First-principles data

Within PBE0, alpha-FeP4 (P21/c) is found to have a unit cell dimension a of 4.610 angstrom, a lattice constant b of 13.576 angstrom, a cell parameter along the c axis of 6.973 angstrom and a unit-cell angle β of 101.52 degrees.
As measured, RbAuI3 (C2/m) has a = 13.447, b = 7.873, c = 8.767 Å (single crystal, 200 K, single-crystal X-ray diffraction, on the paper's own axes). Within HSEsol, RbAuI3 (C2/m) is found to have a unit cell dimension a of 13.219 angstrom, a lattice constant b of 7.843 angstrom, a cell parameter along the c axis of 8.751 angstrom and a unit-cell angle β of 117.26 degrees.
Measurements on TiRh (P4/mmm) find a = 2.988, c = 3.35 Å (diffraction). Within r2SCAN+rVV10, L10 TiRh is found to have a unit cell dimension a of 2.936 angstrom and a cell parameter along the c axis of 3.385 angstrom.
In the lab, ErPdSb (F-43m) shows a = 6.472 Å (single crystal, single-crystal X-ray diffraction). ErPdSb (F-43m) was studied in AM05, where its unit cell dimension a equals 6.460 angstrom.